Simulation summary

Calculations on rh-In2O3(0001) (film thickness 12.1 Å) with DFT-PBEsol yield a calculated band gap of 1.3 eV. Measurements on bulk In2O3 (corundum type, R-3c) find a band gap of 3.0 eV (approximate).

Calculations on trigonal Te (P3121) with CHGNet 0.3.0+D3(BJ) (machine-learned potential) yield a volume of 34 Å³/atom. In experiments on it, the volume is 33.77 Å³/atom (diffraction).

With DFT-PBE, we obtain for CGeSi2(11-20) (R3m) (film thickness 3.4 Å) a surface energy of 0.4 J/m2.

Calculations on NbO4V(100) (P-421m) (film thickness 9.4 Å) with DFT-PBE yield a calculated band gap of 0.0 eV.

With LAK, we obtain for an O-for-N substitution (site 1 of 6) in Al3GaN6Sc2 (Amm2) (substitution level 1/12) a calculated widest gap near the Fermi level of 2.554 eV and a calculated gap between filled and empty levels of 0.000 eV.

Calculations on TaNbSe2Te2 (P-6m2) with PBE+D3(BJ) yield a lattice constant a of 3.510 Å and a lattice constant c of 13.10 Å.

Calculations on the (010) surface of CoB4 (Pnnm) (10.6 Å film) with revPBE yield a work function of 5.4 eV.

With DFT-PBEsol, we obtain for the (11-20) surface of PbCdSSe (R3m) (4.0 Å film) a mean distance to the nearest neighbour of 2.577 Å, a distance between the film's outermost nuclei of 2.195 Å and a shortest distance between two atoms of 2.511 Å.